We ran r2SCAN meta-GGA on SnRh5 in Cmmm and found that its energy of formation is -0.2 eV per atom. When InEu3N in Pm-3m is calculated with r2SCAN meta-GGA, the energy of formation is -0.8 eV per atom. We ran r2SCAN+rVV10 on AgCuCa2 in Amm2 and found that its energy of formation is -0.2 eV per atom. When pyrochlore Sn2Dy2O7 is calculated with r2SCAN meta-GGA, the energy of formation is -2.9 eV per atom. Experimentally, it has a formation enthalpy of -3072 kJ/mol (drop solution calorimetry with the oxides' enthalpies). We ran r2SCAN+rVV10 on AlTe in P-3m1 and found that its energy of formation is -0.4 eV per atom. We ran r2SCAN meta-GGA on Sc16RuMo7O48 in Fmmm and found that its energy of formation is -3.0 eV per atom. When defect chalcopyrite In2CdSe4 (without spin polarization) is calculated with r2SCAN+rVV10, the energy of formation is -0.7 eV per atom. We ran r2SCAN meta-GGA on MgAl2C2 in P-3m1 and found that its energy of formation is 0.2 eV per atom. When Co2MgGd2 in Cmmm is calculated with r2SCAN meta-GGA, the energy of formation is -0.1 eV per atom. We ran HSEsol on Mg3Cd8Zn4SnTe16 in I-4 and found that its energy of formation is -0.6 eV per atom. We ran r2SCAN meta-GGA on Hf2ScN3 in P6_3mc and found that its energy of formation is -2.1 eV per atom. When PtCaP in I4_1md is calculated with r2SCAN meta-GGA, the energy of formation is -1.3 eV per atom. We ran r2SCAN+U on GaFeMgO4 in P4_122 and found that its energy of formation is -2.3 eV per atom. When Al2Zn2Ce in I4/mmm is calculated with r2SCAN meta-GGA, the energy of formation is -0.5 eV per atom. We ran HSE06 hybrid DFT on clinopyroxene ZnCaGe2O6 in C2/c and found that its energy of formation is -2.0 eV per atom. We ran HSE06 hybrid DFT on Y16C7AsS8 in P-1 and found that its energy of formation is -1.5 eV per atom. When V8MgCa7O16 in C2/m is calculated with r2SCAN meta-GGA, the energy of formation is -2.7 eV per atom. When Ta4Fe3 in P6/mmm is calculated with r2SCAN+rVV10, the energy of formation is -0.1 eV per atom. When AuAsI in Cmcm is calculated with r2SCAN+rVV10, the energy of formation is 0.1 eV per atom. When AgHC2O2 in P2_1/c is calculated with r2SCAN+rVV10, the energy of formation is -0.5 eV per atom. We ran r2SCAN meta-GGA on Y4TlN3 in P6_3/mmc and found that its energy of formation is -1.6 eV per atom. We ran r2SCAN meta-GGA on Al2Ru3Ge in P-3m1 and found that its energy of formation is -0.6 eV per atom. When BiPd2Lu5 in I4/mcm is calculated with r2SCAN meta-GGA, the energy of formation is -0.7 eV per atom. We ran r2SCAN+rVV10 on CrCs2H5 in P4/mmm and found that its energy of formation is -0.2 eV per atom. When Cu2GaBS4 in I-4 is calculated with r2SCAN meta-GGA, the energy of formation is -0.6 eV per atom. We ran r2SCANh on Cd4Ag7NaSi4S16 in P1 and found that its energy of formation is -0.7 eV per atom. We ran r2SCANh on Ga15TlGe8S8 in C2 and found that its energy of formation is -0.4 eV per atom. We ran r2SCAN meta-GGA on Cu3POSe3 in Cm and found that its energy of formation is -0.4 eV per atom. When LiSb3O8 in C2/c is calculated with r2SCAN meta-GGA, the energy of formation is -1.6 eV per atom. We ran r2SCAN meta-GGA on Mo12Gd7TlO48 in Cm and found that its energy of formation is -2.6 eV per atom. We ran DFT (PBEsol) on Ir4Na3Ge4 in I-43m and found that its energy of formation is -0.3 eV per atom. We ran r2SCAN+D4 on ZrMo7S16 in Cm and found that its energy of formation is -1.0 eV per atom.